According to GGA-PBEsol, Ba$_6$SnO$_8$ [Fm$\bar{3}$m] (-1.5% biaxial strain in the (001) plane) has a half-trace of the in-plane stress tensor (compression negative) of -2.540 GPa.
According to GGA-PBEsol, BaPbTa$_2$O$_6$ [P4/mmm] (+2% biaxial strain in the (001) plane, other dimensions held) has a theoretical VBM–CBM gap of 0.00 eV.
At the HSE06+D3 level, Ge$_3$As$_2$Sb [C2/m] (-1.5% biaxial strain in the (001) plane) shows an atomic volume of 24.6 Å3/atom.
At the HSE06 level, CaB$_2$Te$_4$ [I4/m] shows an average electron effective mass of 0.48 mₑ.
At the r2SCAN+D3(BJ) level, C$_4$H$_9$NO$_4$Se [Pc] (+1.6% biaxial strain in the (001) plane) shows a directional harmonic mean hole mass ⟨1/m$_h$*⟩⁻¹ of 2.434 mₑ, an E$_{strain}$ of 0.338 meV atom⁻¹ and a half-trace of the in-plane stress tensor (compression negative) of 0.322 GPa.
According to GGA-PBEsol, MgAu$_2$Ga [Fm$\bar{3}$m] has an atomic volume of 16.8 Å3/atom. In experiments on MgAu2Ga (P63/mmc), the volume is 17.91 Å³/atom (297 K, diffraction).
At the PBE0 level, Cs$_2$Na$_2$HfSe$_4$ [C222] (on the lattice of Cs2Na2HfTe4) shows a theoretical VBM–CBM gap of 3.84 eV.
At the r²SCAN level, MnFeNi6 [P4/mmm] shows a near-Fermi-level density of states (DOS, window half-width ≈ 0.4 eV) of 0.541 states/eV per atom, a spin polarization near the Fermi level of -42.48 % and a maximum local spin moment of 3.572 μ_B.